Calculations on orthorhombic Ga1 O4 V1 [Cmcm, #63] with LDA yield a bulk elastic modulus of 109 GPa. With r²SCAN, we obtain for monoclinic Mg2 O3 Zn1 [Cc, #9] a static dielectric constant ε0 of 6.5. Calculations on tetragonal Fr1 In1 O2 [I-42d, #122] (+2% uniaxial strain along [100], other dimensions held) with r²SCAN yield a softest optical mode frequency at q = 0 (negative if unstable) of 53.08 1/cm, an ε∞ (isotropic average) of 3.716 and a n∞ (orientational average) of 1.928. Calculations on Na2BaSiTe4 [I-42m] with PBEsol yield an average volume per atom of 33.8 Å³ per atom. Calculations on tetragonal Ir7 Pd1 Si4 [I-42m, #121] with PET-OMat-S (machine-learned potential) yield a softest optical mode frequency at q = 0 (negative if unstable) of 80.43 1/cm. With LDA, we obtain for MgCd4Te3S2 [Cm] (remark: doubtful: it includes the strain energy of another functional's geometry) an alloy formation enthalpy from the Imm2 parent compounds MgCd4Te5 and MgCd4S5 of 34.63 meV atom⁻¹. With r²SCAN+D3(BJ)-ATM, we obtain for monoclinic S2 Se1 Sr6 Te3 [C2, #5] an average volume per atom of 32.6 Å³ per atom. With TPSS, we obtain for hexagonal C1 Hf1 Sn1 Zr1 [P6_3mc, #186] an enthalpy of formation of -0.92 eV atom⁻¹. With PBEsol, we obtain for tetragonal Hf3 Ni1 Ru2 [P4/mmm, #123] a softest optical mode frequency at q = 0 (negative if unstable) of 72.65 1/cm. Calculations on InGa2Sb3 [C2/m] with r²SCAN yield an average volume per atom of 31.2 Å³ per atom. Calculations on orthorhombic Ag1 Cd2 Ga1 Te4 [Pmn2_1, #31] with MACE-MPA-0 (machine-learned potential) yield a bulk elastic modulus of 34 GPa. With vdW-DF3-opt2, we obtain for ZnTe [F-43m] an average volume per atom of 28.6 Å³ per atom. Experimentally, it has a volume of 28.08 Å³/atom (diffraction). Calculations on monoclinic Ga1 V1 Zn2 [C2/m, #12] with r²SCAN yield an average volume per atom of 13.7 Å³ per atom. With PBEsol, we obtain for LaIrGe [P-6m2] a softest optical mode frequency at q = 0 (negative if unstable) of 80.81 1/cm. With PBEsol, we obtain for cubic Rh7 Ti1 [Fm-3m, #225] an enthalpy of formation of -0.34 eV atom⁻¹. With r²SCAN+D3(BJ), we obtain for orthorhombic Br1 Te1 Y1 [Pmmn, #59] (+2% biaxial strain in the (001) plane) an E_strain of 7.428 meV atom⁻¹ and a half-trace of the in-plane stress tensor (compression negative) of 1.651 GPa.